Computed values

RhGa3 (P4_2/mnm)
functional: r²SCAN-L
formation energy: -0.4 eV/atom
experimental value: formation enthalpy = -179.6 kJ/mol (powder, high-temperature direct synthesis calorimetry)

triclinic CuWO4 (P-1), on the r2SCAN structure
functional: G0W0@r²SCAN
computed least direct gap: 2.61 eV

rhombohedral nickel sulphide
functional: HSE06
lattice constant a: 9.879 Å
lattice constant c: 3.158 Å
experimental value: a = 9.612 Å (millerite)

KBaB5O9 (P2_1/c)
functional: PBEsol
volume: 12 Å³/atom
experimental value: volume = 12.29 Å³/atom (296 K, diffraction)

L21 Ru2VGe
functional: revTPSS
formation energy: -0.4 eV/atom

Ba3Er2P4S16 (Pbcn)
functional: SCAN
lattice constant a: 19.219 Å
lattice constant b: 10.287 Å
lattice constant c: 12.617 Å
experimental value: a = 19.078, b = 10.241, c = 12.568 Å (293 K, diffraction, on the paper's own axes)

B1 rubidium hydride
functional: PET-MAD (a learned potential that was trained on r²SCAN), at its own relaxed structure and not DFT's
formation energy: -0.3 eV/atom
experimental value: formation enthalpy = -12 kcal/mol (rock-salt, 298 K)

FeV2O4 (Fd-3m)
functional: vdW-DF3-opt2
volume: 10 Å³/atom
experimental value: volume = 10.79 Å³/atom (diffraction)

anti-ReO3 tricopper nitride
functional: AM05
formation energy: 0.3 eV/atom
experimental value: formation enthalpy = 75 kJ/mol (298 K)

Mg3Al2Si3O12 (Ia-3d)
functional: vdW-DF-cx
bulk modulus: 165 GPa
experimental value: bulk modulus = 172.8 GPa (pyrope)

ZnMoO4 (P-1)
functional: B3LYP
computed band gap: 5.5 eV
experimental value: optical gap = 3.96 eV (roughly, as the cut-off of a 2 mm thickness, at an unstated temperature, by optical transmission, on a single crystal)

V5Ge3 (I4/mcm)
functional: BLYP
formation energy: -0.2 eV/atom
experimental value: formation enthalpy = -331.8 kJ/mol (tetragonal, 298 K)

diaspore (aluminium oxide hydroxide) (Pnma)
functional: HSEsol
isotropic shear modulus: 128 GPa
isotropic Young's modulus: 306 GPa
isotropic Poisson's ratio: 0.197
elastic constant C11: 367 GPa
elastic constant C12: 99.9 GPa
elastic constant C13: 84.1 GPa
experimental value: shear modulus = 117.2 GPa (by Brillouin spectroscopy, on a single crystal)

Ag2CrO4 (Pnma)
functional: HSE06+D3
remark: D3 may have made this false
formation energy: -0.9 eV/atom
experimental value: formation enthalpy = -731.5 kJ/mol, or -1.083 eV/atom (298 K, Barin's thermochemical tables)

LiBa4Ta3O12 (P63mc)
functional: HSEsol
electronic permittivity: 4.19

ZnO (zinc monoxide)
functional: PBEsol
remark: the highest polar mode's
TO phonon at Γ: 390 cm⁻¹
experimental value: zone-centre TO phonon = 410 cm⁻¹ (wurtzite, 298 K, E1, Raman spectroscopy)

AlB2-type scandium diboride
functional: revPBE+D3
isotropic shear modulus: 216 GPa
isotropic Young's modulus: 479 GPa
isotropic Poisson's ratio: 0.109
elastic constant C11: 535 GPa
elastic constant C12: 44.5 GPa
elastic constant C13: 72.4 GPa
experimental value: Young's modulus = 480 GPa (experiment quoted from Levchenko et al.)

calcite-type zinc(II) carbonate
functional: PBEsol
formation energy: -1.5 eV/atom
experimental value: formation enthalpy = -1.6848 eV/atom (smithsonite, 298 K)

ceria (ceric oxide) (Fm-3m)
functional: r²SCAN, at 300 K with vibrations
volume: 14 Å³/atom
experimental value: volume = 13.20 Å³/atom (diffraction)

alpha-Zr (P63/mmc)
functional: revTPSS
longitudinal speed of sound: 4.71 km/s
transverse speed of sound: 2.33 km/s
Debye temperature: 273 K
experimental value: longitudinal speed of sound = 4650 m/s (hexagonal, 298 K), transverse speed of sound = 2.25 km/s (polycrystal, 293 K), Debye temperature = 290 K (compiled low-temperature limit)

Al2Mo3O12 (aluminium molybdate) (P2_1/c)
functional: r²SCAN+rVV10
cohesive energy: 5.98 eV per atom

alpha-Zn3P2 (P42/nmc)
functional: PET-OMATPES (a learned potential that was trained on r²SCAN), at its own relaxed structure and not DFT's
volume: 18 Å³/atom
experimental value: volume = 18.59 Å³/atom (diffraction)

GaAs (gallium monoarsenide)
functional: r²SCAN+D4
lattice constant a: 5.643 Å
experimental value: a = 5.65 Å (300 K)

Re2P (Pnma)
functional: PBE
elastic constant C33: 498 GPa
elastic constant C44: 209 GPa
elastic constant C66: 176 GPa

Pb2NbO2(SeO3)2Cl (P2_1)
functional: optB86b-vdW
computed band gap: 2.4 eV
experimental value: Pb2NbO2(SeO3)2Cl (monoclinic): band gap = 3.67 eV

Tl2Cu2SnS4 (Ibam)
functional: HSE06
computed band gap: 1.3 eV
experimental value: band gap = 1.4 eV (powder)

WCl6 (R-3)
functional: PBE
volume: 35 Å³/atom
experimental value: volume = 25.50 Å³/atom (diffraction)

B1 barium monosulfide, r2SCAN+rVV10 optimized structure
functional: HSE06, changed by as much as spin-orbit coupling changes the semilocal one
computed band gap: 3.1 eV
experimental value: band gap = 3.78 eV (rock salt, indirect)

α-quartz-type GaAsO4 (P3121)
functional: r²SCAN+D3
formation energy: -1.7 eV/atom
experimental value: formation enthalpy = -240.6 kcal/mol (298 K)

ThOTe (thorium oxide telluride) (P4/nmm)
functional: vdW-DF2
remark: it relaxed far from the starting structure
formation energy: -2.8 eV/atom

CeOs4P12 (Im-3)
functional: optB86b-vdW
bulk modulus: 179 GPa
experimental value: bulk modulus = 150 GPa (filled skutterudite, LaFe4P12 type, x-ray diffraction)

BaTm2CuO5 (Pnma)
functional: r²SCANh
remark: 4f levels left out
computed least direct gap: 3.01 eV